| Compound | Space group | Method | E_f [eV per atom] | experiment |
|---|---|---|---|---|
| tetragonal Ag2ZnSiTe4 | No. 82 | r²SCAN+rVV10 | -0.19 | - |
| Ca4ReN4 | P-1 | DFT-r2SCAN | -0.93 | - |
| monoclinic Na2SnTeO6 | No. 14 | DFT-r2SCAN | -1.66 | - |
| tetragonal KLiO | No. 139 | r²SCAN+rVV10 | -1.50 | - |
| tetragonal YRhGa3Ge | No. 107 | DFT-r2SCAN | -0.66 | - |
| C16 Zr2Ni | - | DFT-r2SCAN | -0.30 | formation enthalpy = -93.61 kJ/mol (298 K, direct synthesis calorimetry) |
| Chevrel-type CdMo6Se8 | - | DFT-r2SCAN | -0.59 | - |
| Sc7Hg2Te2 | Imm2 | r²SCAN+rVV10 | -0.71 | - |
| trigonal Nb2C | No. 164 | DFT-r2SCAN | -0.58 | Nb2C (β): formation enthalpy = -195 kJ/mol (298.15 K) |
| cubic Tl24Mg3SnCl32 | No. 221 | HSEsol | -1.17 | - |
| cubic Na3SbSe3 | No. 198 | r²SCAN+rVV10 | -0.99 | - |
| tetragonal Ca4Sn2O | No. 141 | r²SCAN+rVV10 | -1.40 | - |